Calculated properties

Crystal & Space group & System & Functional & Result & observed \\
\hline
CuSnO$_2$ & - & 2D sheet, -1% uniaxial strain along the shortest lattice vector & PET-MAD-S 1.6 (machine-learned potential) & total energy per atom referenced to zero strain 0.661 meV per atom; uniaxial stress (tension positive) -0.610 N/m & - \\
cobalt chloride (CoCl$_2$) & - & 2D sheet & RPBE & calculated energy band gap 0.42 eV & - \\
InGa$_7$S$_8$ & P3m1, trigonal & - & SevenNet-0+D3(BJ) (machine-learned potential) & lowest optical-branch frequency at the BZ center (negative for an imaginary mode) 14.14 1/cm & - \\
Ga2Se3 & P6122 & at 1.5 GPa & GGA-PBEsol & cell volume per atom 23.6 Å3/atom & Ga2Se3 (Cc) at ambient pressure: volume 24.56 Å³/atom (diffraction) \\
vanadium disulfide (VS$_2$) & - & 2D sheet, at the lattice parameters of TaS$_2$ & GGA-PBEsol & work function φ 6.05 eV & - \\
Mg3ScAg4 & Im-3m & - & GGA-PBE & cell volume per atom 19.2 Å3/atom & - \\
Y2InAl2N5 & R3m & on the lattice of Sc2InAl2N5 & GGA-PBEsol & calculated lowest direct band-gap energy E$_{dir}$ 0.899 eV & - \\
baddeleyite (zirconia) & - & -1.5% equibiaxial strain in (010) & WC & hole effective mass m$_h$* harmonically averaged over directions 1.391 m_e & - \\
V$_3$W$_4$N$_7$ & P3m1, trigonal & - & r²SCAN & cell length a 2.814 Å; unit-cell parameter c 19.41 Å; density ρ 12.30 g/cm^3; mean distance to the closest neighbouring atom 2.121 Å; shortest V–neighbor distance in the first coordination shell 2.074 Å; longest V–X distance (X = first-shell neighbor) 2.118 Å & - \\
RbNaH2O2 & Pm & -3% uniaxial strain along [001], other dimensions held & GW (G0W0 from PBE) & calculated lowest direct band-gap energy E$_{dir}$ 5.273 eV & - \\
ZrTi$_4$N$_5$ & R$\bar{3}$m, rhombohedral & -0.8% equibiaxial strain in (0001) & MACE-MPA-0 (machine-learned potential) & total energy per atom referenced to zero strain 1.833 meV per atom; average in-plane stress (tensile positive) -3.661 GPa & - \\
NbTiCSi & P4/mmm & - & WC & mean density of states in a window of roughly ±0.2 eV centred on E$_F$ 0.450 states/eV per atom; Fermi-surface average of v$_F$ 4.821 10⁵ m/s & - \\